[PBEsol+D3] RbSrCl3 (space group R-3, rhombohedral): calculated minimum direct band gap = 5.419 eV
[DD-RSH-CAM] PbAg2GeO4 (space group I222, orthorhombic): calculated minimum direct band gap = 2.994 eV
[HISS] RbI (rubidium iodide) (space group R3m, rhombohedral): calculated minimum direct band gap = 5.041 eV, m_h* (harmonic average over directions) = 1.362 mₑ [experiment: RbI (rocksalt, Fm-3m): band gap 6.1 eV]
[r2SCAN0] CsRbPtH4 (space group I-4m2, tetragonal), uniaxial [100] strain of +2%: calculated minimum direct band gap = 4.595 eV
[TM] IrSbTe (space group P2_13, cubic), under biaxial strain of -1% in the (111) plane: calculated minimum direct band gap = 1.125 eV
[hybrid DFT (HSE06)] Sr4ZnCdO6 (space group C2/m, monoclinic), P = 2 GPa: calculated minimum direct band gap = 2.184 eV
[hybrid DFT (HSE06)] SnO2 (tin dioxide) (space group Pnma, orthorhombic): calculated minimum direct band gap = 2.825 eV [experiment: SnO2 (tetragonal, P42/mnm): band gap 3.6 eV]
[HSE03] ZrSe3 (zirconium triselenide) (space group P2_1/m, monoclinic): calculated minimum direct band gap = 1.195 eV